crystal	symmetry	system	theory	remark	result	experiment
Co5 Nb2 W1	Imm2, #44	on the lattice of Nb2WMo5	PBEsol	-	net moment 0.66 μB per atom	-
B1 Zr1	Pnma, #62	on the lattice of TiB	r²SCAN	-	elastic Debye temperature 754.8 K	-
C2H6Br5SeTa	Cmc2_1, #36	-	MS1	doubtful: it includes the strain energy of another functional's geometry	energy of formation -0.53 eV per atom	-
K4 Ni1 Pd1 Se4	C2/m, #12	-	HSE06	-	calculated smallest direct gap 2.357 eV	-
Co3PtCu3	R3m	-	PBEsol+DMFT	-	largest lasting moment of a d shell in the paramagnet 1.257 μB; largest instantaneous moment of a d shell 1.757 μB; mass enhancement of the quasiparticles 3.104	-
C23H11F5O2S2	P-1	-	LDA	-	calculated smallest direct gap 1.589 eV	-
In1 Mn1 O1 Se1	P4/nmm, #129	-	PBEsol+DMFT	-	largest lasting moment of a d shell in the paramagnet 4.604 μB; largest instantaneous moment of a d shell 4.652 μB	-
NbWTe4	-	sheet, +1% uniaxial strain in its plane, at right angles to a shortest lattice vector	WC	-	density of states within about 0.2 eV of the Fermi level 0.687 states/eV per atom	-
TaNbRh6	P4/mmm	-4.5% biaxial strain in the (001) plane, other dimensions held	HSE06	-	calculated band gap 0.00 eV	-
Al2 As1 Ga4 N3 P2	R3, #146	+2.4% biaxial strain in the (0001) plane, other dimensions held	HSE06	-	density of states within about 0.4 eV of the Fermi level 0.047 states/eV per atom	-
Ba3 C4 Co1	C2/m, #12	-	HSE06	-	calculated band gap 0.00 eV	-
Au2 In3 Pt1	P4/mmm, #123	-	HSE03	-	density of states within about 0.2 eV of the Fermi level 0.278 states/eV per atom	-
TiWNiAl5	P2	-	MS-PBEl	doubtful: it includes the strain energy of another functional's geometry	energy of formation -0.26 eV per atom	-
Ba1 F1 Ga1 Mg2 O4	I4/mcm, #140	-	HSE06	-	energy of formation -2.55 eV per atom	-
Ni1 P1 S3	C2/m, #12	+3% uniaxial strain along [100], other dimensions held	r²SCAN+rVV10	-	net moment 0.00 μB per atom	-
Ga2 La1 Mg1 Ni2	P-3m1, #164	-	HSE06	doubtful: it includes the strain energy of another functional's geometry	energy of formation -0.52 eV per atom	-
Bi3 La6 P1 S2	C2/m, #12	-	HSE12	-	density of states within about 0.4 eV of the Fermi level 0.294 states/eV per atom	-
Ba2 La1 Nb1 O6	C2/m, #12	+1.5% shear strain between [010] and [100]	HSE06	-	calculated band gap 4.64 eV	-
Al1 Ga2 N3	P3m1, #156	+2% biaxial strain in the (0001) plane	HSE06	-	lattice constant a 3.220 Å; lattice constant c 15.20 Å; density 5.074 g/cm³; mean distance to the nearest neighbour 1.933 Å; shortest distance from Al to its first shell of neighbours 1.895 Å; longest distance from Al to its first shell of neighbours 1.937 Å	-
C5 Ca4 Fe1 Ni2	C2/m, #12	-	HSE06	not the ground state	net moment 0.23 μB per atom	-
hcp Al	P6_3/mmc, #194	-0.8% uniaxial strain along [0001]	LDA	doubtful: the k-mesh, or the interpolation on it, may be too coarse	volume 15.8 Å³ per atom	unstrained Al (Fm-3m): volume 16.60 Å³/atom (diffraction)
Ga2 S2 Te1	I4_1md, #109	+1% uniaxial strain along [100]	PBEsol	doubtful	hole mass (harmonic mean over directions) 0.508 m_e	-
RhNiPd4	Amm2	-	vdW-DF2	-	density of states within about 0.2 eV of the Fermi level 1.704 states/eV per atom; spin polarisation near the Fermi level -58.74 %; largest spin moment on one atom 1.207 μB	-
C2 F4	P2_1/c, #14	-	HSE06+D3	-	calculated smallest direct gap 6.477 eV	-
Mn1 Ni2 O6 Ta1	R3, #146	-	SevenNet-l3i5 (machine-learned potential)	-	volume 10.8 Å³ per atom	-
Ir1 Ti5	Cmmm, #65	-	HSE06	doubtful: it includes the strain energy of another functional's geometry	energy of formation -0.35 eV per atom	-
Hf2 N2 O1	C2/m, #12	+1% biaxial strain in the (001) plane	r²SCAN	-	volume 11.9 Å³ per atom	-
Ag1 Al5 Pt1 Rh1	P3m1, #156	-	MS-PBEl	-	density of states within about 0.2 eV of the Fermi level 0.202 states/eV per atom	-
Ni2 Ti1	Immm, #71	-	BEEF-vdW	-	energy of formation -0.40 eV per atom	-
C6H4ClNO	P21	+1% biaxial strain in the (100) plane	DD-r²SCANH	-	calculated smallest direct gap 3.537 eV	-
ZrTiO4	I41md	-	PBEsol	-	hole mass (harmonic mean over directions) 2.127 m_e	-
Bi1 In1 Zr4	Cmmm, #65	+3% biaxial strain in the (100) plane	r²SCAN	-	density of states within about 0.2 eV of the Fermi level 0.608 states/eV per atom; energy relative to the unstrained cell 21.33 meV/atom; mean in-plane stress, positive in tension 4.646 GPa	-